Simulation summary

Crystal  Symmetry  Case  Method  Remark  Result  experiment
AlBN2  R3m  -1.5% uniaxial strain along [0001]  hybrid DFT (HSE06)  -  calculated band gap 4.3 eV  -
wurtzite GaN  P63mc, no. 186  +2.25% [1-100]/[11-20] shear strain  GFN1-xTB (tight binding)  -  energy relative to the unstrained cell 1.136 meV/atom; shear stress 1.247 GPa  -
lead oxide (PbO)  P213, no. 198  constrained to the SnO lattice  DFT (LDA)  -  calculated smallest direct gap 2.068 eV  unstrained PbO (P4/nmm): smallest direct gap = 2.84 eV (300 K, optical absorption)
Ir-Co-Ni compound Ir2CoNi  C2/m, no. 12  under uniaxial strain of +0.75% in the [100] direction  N12  -  magnetic moment 0.5 μB/atom  -
Al2 S1 Te2  I41md, no. 109  -  MACE-MPA-0 (machine-learned potential)  doubtful: the cell is unstable against strain in DFT  elastic constant C11 39.13 GPa; elastic constant C12 22.82 GPa; elastic constant C13 9.02 GPa; elastic constant C33 35.57 GPa; elastic constant C44 11.26 GPa  -
Y-Zn compound YZn  Cmcm, no. 63  -  DFT (PBEsol)  -  density of states within about 0.2 eV of the Fermi level 1.083 states/eV per atom; mean Fermi velocity 2.564 10⁵ m/s  -
Sr-Mg-Ag-Zn compound SrMgAg2Zn2  P-3m1, no. 164  -  PET-OMAD-S (machine-learned potential)  without LO-TO splitting  highest zone-center phonon 211 cm-1  -
PdNi2ZnCd2  I4mm  -  vdW-DF3-opt1  doubtful: it includes the strain energy of another functional's geometry  energy of mixing from PdNi2Zn3 and PdNi2Cd3 in the P4/mmm structure 31.10 meV/atom  -